Formula & Symmetry & System & Method & Remark & Result & measured \\
\hline
GaAlS$_{3}$ & R3c & - & PBEsol & - & lattice parameter along the a axis 6.074 Å; c-axis length 16.43 Å; calculated density 3.661 g cm⁻³; mean nearest-neighbour (NN) spacing 2.373 Å; mean nearest-neighbour (NN) distance of gallium for a coordination number of 6 2.456 Å & - \\
LiIO3 & P63 & (10-10) surface, 14.0 Å film & PBEsol & - & surface formation energy 0.50 J m⁻² & - \\
B2 rubidium iodide & - & S$_{\mathrm{I}}$, 1/16 substitution & PBEsol & - & total magnetization of the cell 1 Bohr magnetons; max. atomic spin moment m$_{s}$ 0.794 Bohr magnetons & - \\
Cu3Pt & Pm-3m & (111) surface, 4.3 Å film & PBE & - & workfunction 5.04 eV & - \\
β-GaAlO$_{3}$ & - & (100) surface plane, film thickness 11.9 Å & PBE & - & mean nearest-neighbour (NN) spacing 1.822 Å; separation of the film's two opposite outermost atomic planes 9.982 Å; closest atom–atom distance 1.770 Å & - \\
Zn$_{2}$SSe & P3m1 & - & PBE0 & - & theoretical largest gap near E$_{F}$ 3.386 eV; theoretical energy gap between occupied and unoccupied states 3.386 eV & - \\
HfSTe & P3m1 & free-standing 2D crystal, layer number N = 1 & rev-vdW-DF2 & - & cleaving energy 0.39 J m⁻² & - \\
TlBi$_{2}$ & P6/mmm & (11$\bar{2}$0) surface plane, film thickness 8.6 Å & PBE & - & surface formation energy 0.24 J m⁻² & - \\
SnGeSTe & R3m & (11$\bar{2}$0) surface plane, film thickness 4.2 Å & CHGNet 0.3.0 (machine-learned potential) & - & surface formation energy 0.06 J m⁻² & - \\
Pd$_{2}$Pt$_{4}$Ge$_{3}$ & Amm2 & - & LDA & - & mean nearest-neighbour (NN) distance of platinum for a coordination number of 4 2.615 Å & - \\
zinc-blende GaP & F-43m & (110) surface, 9.6 Å film & PBE & - & CBM depth below vacuum 4.29 eV & electron affinity = 3.45 eV (single crystal, (110) face, cleaved surface, approximate preliminary value, photoemission) \\
SrLa & - & thin film exposing the (11$\bar{2}$0) face, ca. 12 Å thick, outermost strontium exchanged for sodium & PBE+D4 & - & DOS within ~0.2 eV of E$_{F}$ 1.573 states/eV per atom & - \\
Sb2STe2 & R3m & Br substituting for S, 1 in 7 & LDA & doubtful: it includes the strain energy of another functional's geometry & energy of substitution -0.37 eV & - \\
Mn$_{3}$Sn & P6$_{3}$/mmc & (0001) surface plane, film thickness 6.5 Å & PBE & doubtful & DOS within ~0.2 eV of E$_{F}$ 1.223 states/eV per atom & - \\
PbF$_{2}$ (lead difluoride) & - & thin film exposing the (001) face, ca. 8 Å thick, outermost lead exchanged for tin & PBEsol & - & theoretical band gap 3.80 eV & - \\
NaBiSe$_{2}$ & Fd$\bar{3}$m & (001) surface plane, film thickness 12.1 Å & LDA & - & CBM depth below vacuum 3.73 eV & - \\
YGa$_{4}$AlN$_{6}$ & P3m1 & C$_{\mathrm{N}}$ (site 6 of 6), with 16.7% carbon & PBE & - & lattice parameter along the a axis 3.291 Å; c-axis length 16.36 Å; average bond length at the dopant site (4 nearest neighbors) 2.038 Å; ΔV/V (per-atom volumes) 1.704 % & - \\
NbP (niobium monophosphide) & P6$_{3}$/mmc & - & PBEsol & - & DOS within ~0.4 eV of E$_{F}$ 0.411 states/eV per atom & - \\
rutile-type magnesium difluoride & - & +1.5% biaxial strain in the (001) plane & PBE & - & lattice parameter along the a axis 4.754 Å; c-axis length 3.058 Å & unstrained MgF2 (rutile, P42/mnm): a = 4.64, c = 3.06 Å \\
orthorhombic cadmium diphosphide & - & neutral V$_{\mathrm{Cd}}$, calculated in a cell of 24 atoms & PBEsol+D3(BJ) & - & theoretical energy gap between occupied and unoccupied states 0.000 eV & - \\
3R-tungsten(IV) sulfide & - & free-standing 2D crystal, layer number N = 1 & PBE+D3(BJ) & - & ionization energy 5.69 eV & WS2 (R3m): ionisation energy = 5.74 eV (film, 1 layer) \\
molybdic oxide-II & P2$_{1}$/m & free-standing 2D crystal, layer number N = 1 & rVV10 & - & hole conductivity effective mass (directional harmonic mean) 1.220 m0 & - \\
Ru4GeSi & Pmn21 & - & r2SCAN & - & ΔE$_{f}$ -0.24 eV per atom & - \\
WGeSi & Fmm2 & - & r2SCAN & - & DOS within ~0.4 eV of E$_{F}$ 0.163 states/eV per atom & - \\